formula  space group  case  functional  remark  result  experiment
rhombohedral ScAl₂GaO₆  R3  -  DFT (LDA)  doubtful  hole mass (harmonic mean over directions) 4.514 m_e  -
rhombohedral tungsten disulphide  -  -2.25% biaxial strain parallel to (0001)  r²SCAN+D3(BJ)  -  hole mass (harmonic mean over directions) 0.745 m_e; energy relative to the unstrained cell 18.52 meV/atom; mean in-plane stress, positive in tension -7.593 GPa  WS2 (single layer, P63/mmc): hole mass = 0.4 m_e (monolayer, film, 110 K, ARPES)
monoclinic trisulfur dichloride (S₃Cl₂)  P2₁/c  -  r²SCAN+D3(BJ)  doubtful  hole mass (harmonic mean over directions) 1.525 m_e  -
CdZnIn4O8  F-43m  -  DFT (PBEsol)  doubtful  hole mass (harmonic mean over directions) 3.663 m_e  -
Mg2CdZn5O8  Cm  +1% biaxial strain in the (001) plane, other dimensions held  DFT (LDA)  -  hole mass (harmonic mean over directions) 0.786 m_e; energy relative to the unstrained cell 2.271 meV/atom; mean in-plane stress, positive in tension 2.981 GPa  -
trigonal ordered HfS₁.₅Se₀.₅  P3m1  +1.12% shear deformation between [0001] and [112̄0]  PBE+D3(BJ)  -  hole mass (harmonic mean over directions) 0.303 m_e; energy relative to the unstrained cell 0.084 meV/atom; shear stress 0.095 GPa  -
hexagonal Ca₅ZnO₆  P6̄m2  -  r²SCAN+D4  -  hole mass (harmonic mean over directions) 3.540 m_e  -
SnPbBr4  P2/m  -  DFT (r2SCAN)  -  hole mass (harmonic mean over directions) 0.985 m_e  -
Cd3SeTe2  Imm2  -1.5% biaxial strain in the (010) plane  DFT (r2SCAN)  -  hole mass (harmonic mean over directions) 0.217 m_e; energy relative to the unstrained cell 3.529 meV/atom; mean in-plane stress, positive in tension -1.032 GPa  -
trigonal ordered Mg₀.₅Zn₀.₅O  P3m1  +3% biaxial strain parallel to (0001)  mBJ  -  hole mass (harmonic mean over directions) 1.612 m_e  -
BaH2  Pnma  -  optB88-vdW  -  hole mass (harmonic mean over directions) 1.357 m_e  -
zinc-blende cadmium(II) sulfide  F4̄3m  P = 4 GPa  DFT (PBE)  -  hole mass (harmonic mean over directions) 0.300 m_e  CdS (wurtzite, zincblende) at ambient pressure: hole mass = 0.8 m_e (300 K)
monoclinic ordered W₀.₅Mo₀.₅Se₂  C2/m  [010] axis strained uniaxially by -3%  GFN1-xTB (tight binding)  doubtful  hole mass (harmonic mean over directions) 1.255 m_e  -
trigonal ordered MoS₀.₅Se₁.₅  P3m1  -  PBE+D3(BJ)  -  hole mass (harmonic mean over directions) 1.128 m_e  -
tetragonal Pb₂TiSnO₆  P4/mmm  -  PBE+U  doubtful  hole mass (harmonic mean over directions) 1.473 m_e  -
KInF4  I-4m2  -  DFT (r2SCAN)  doubtful  hole mass (harmonic mean over directions) 4.582 m_e  -
AlScO3  Pm-3m  -  DFT (PBEsol)  -  hole mass (harmonic mean over directions) 0.633 m_e; shear modulus (Hill average) 138.2 GPa; Young's modulus (Hill average) 341.3 GPa; elastic constant C11 416.7 GPa; elastic constant C12 112.8 GPa  AlScO3 (perovskite, Pnma): shear modulus = 140 GPa (isotropic aggregate)
monoclinic Ga₂NbSbO₈  Cm  -  DFT (PBEsol)  doubtful  hole mass (harmonic mean over directions) 7.218 m_e  -
monoclinic HgZn₅S₄Se₂  Cm  +1.5% biaxial strain parallel to (001)  PBE+D3  -  hole mass (harmonic mean over directions) 0.387 m_e  -
orthorhombic barium indate (Ba₂In₂O₅)  Ima2  [100] axis strained uniaxially by -2.25%  DFT (PBEsol)  doubtful  hole mass (harmonic mean over directions) 0.731 m_e  -
rhombohedral Sc₄YN₅  R3̄m  -  SCAN  -  hole mass (harmonic mean over directions) 0.353 m_e  -
hexagonal ordered W₀.₅Mo₀.₅S₂  P6̄m2  -1.2% biaxial strain parallel to (0001)  PBE+D3(BJ)  -  hole mass (harmonic mean over directions) 0.729 m_e; energy relative to the unstrained cell 4.932 meV/atom; mean in-plane stress, positive in tension -3.681 GPa  -
rhombohedral Mg₂HfSiO₆  R3  -  DFT (PBEsol)  doubtful  hole mass (harmonic mean over directions) 2.749 m_e  -
monoclinic GaB₂N₂P  Cm  P = 10 GPa  rev-vdW-DF2  doubtful  hole mass (harmonic mean over directions) 0.488 m_e  -
orthorhombic ordered Sc₀.₅In₀.₅N  Cmmm  -  rev-vdW-DF2  doubtful  hole mass (harmonic mean over directions) 0.741 m_e  -
rhombohedral NaLiTa₂O₆  R3  -3% biaxial strain parallel to (101̄0)  DFT (PBE)  doubtful  hole mass (harmonic mean over directions) 2.518 m_e; energy relative to the unstrained cell 18.29 meV/atom  -
trigonal PbZnI₄  P3m1  -  optB88-vdW+U  -  hole mass (harmonic mean over directions) 0.711 m_e  -
hexagonal ordered W₀.₅Mo₀.₅Te₂  P6̄m2  P = 6 GPa  rev-vdW-DF2  doubtful  hole mass (harmonic mean over directions) 0.604 m_e  -
tetragonal SbFeO₃  P4mm  -  rev-vdW-DF2  doubtful  hole mass (harmonic mean over directions) 2.574 m_e  -
rhombohedral Sc₃AlO₆  R3  -  DFT (PBEsol)  doubtful  hole mass (harmonic mean over directions) 1.287 m_e  -
Mg4GeSiO8  P3m1  +1.5% biaxial strain in the (10-10) plane  DFT (PBEsol)  -  hole mass (harmonic mean over directions) 3.760 m_e; energy relative to the unstrained cell 3.522 meV/atom; mean in-plane stress, positive in tension 3.719 GPa  -
cubic tungstic oxide (WO₃)  Pm3̄m  [110] axis strained uniaxially by -3%  DFT (r2SCAN)  doubtful  hole mass (harmonic mean over directions) 1.638 m_e  -